MgZnO2 in P4/nmm, tetragonal, (100) facet, slab thickness = 4.5 Å by DFT-PBEsol -> surface formation energy 2.1 J m-2
FeF2 in Pbcn by BEEF-vdW (remark: not the ground state) -> largest single-site spin moment (m_max) 3.686 μ_B [experiment: FeF2 (P42/mnm): ordered moment = 4.05 μB (for Fe, at a low temperature)]
Cd3STe2 in P3m1, trigonal, (11-20) facet, slab thickness = 6.6 Å by r2SCAN+D3(BJ)-ATM -> E_vac − E_VBM 5.7 eV
Ta2NbVO10 in Amm2, orthorhombic, Ti substituting for Ta (site 1 of 2), on 1 of 4 sublattice sites by OFR2 -> net magnetic moment of the simulation cell (spin only) 1 μ_B, largest single-site spin moment (m_max) 0.109 μ_B
Cu2ZnCdGa2S6 in P1, triclinic by DFT (r2SCAN) -> formation enthalpy -0.8 eV atom⁻¹
zinc peroxide in Pa-3, cubic, In substituting for Zn, on 1 of 16 sublattice sites by mTASK -> net magnetic moment of the simulation cell (spin only) 1 μ_B, largest single-site spin moment (m_max) 0.472 μ_B
Zr6GaSb2 in P-62m, hexagonal by hybrid DFT (HSE06) -> theoretical VBM–CBM gap 0.0 eV
MoVS3Se in Pm, monoclinic, sheet, 1-layer slab by PET-OMat-S (machine-learned potential) (remark: doubtful: it includes the strain energy of another functional's geometry) -> formation enthalpy -0.8 eV atom⁻¹